Computed values

1. MgHg2SeTe2 in Immm: HSE06 hybrid DFT calculated band gap E<sub>g</sub> 0.00 eV
2. In4Hf3PbTe4 in Pm: optB88-vdW calculated band gap E<sub>g</sub> 0.00 eV
3. CrFBr<sub>2</sub> in Immm, in the CrFCl<sub>2</sub> lattice: evGW@r2SCAN calculated band gap E<sub>g</sub> 3.99 eV
4. CuRbCs<sub>4</sub>O<sub>2</sub>Se in P4/mmm: HSE06 hybrid DFT calculated band gap E<sub>g</sub> 2.03 eV
5. HgI (mercurous iodide) in I4/mmm, ε<sub>biax</sub> = -3% in the (001) plane, all other strains zero: GW (G₀W₀@r2SCAN) calculated band gap E<sub>g</sub> 2.57 eV [experiment: HgI (I4/mmm): band gap 2.37 eV (at 300 K, by optical absorption, on a single crystal)]
6. MoTi<sub>2</sub>Ge<sub>6</sub> in C222, (001)-plane biaxial strain: +1%: AM05 calculated band gap E<sub>g</sub> 0.00 eV
7. InZn<sub>2</sub>Sb<sub>2</sub> in Fmm2: r2SCAN+SOC calculated band gap E<sub>g</sub> 0.00 eV
8. GdIn4 in P21/m: HSE06 hybrid DFT calculated band gap E<sub>g</sub> 0.00 eV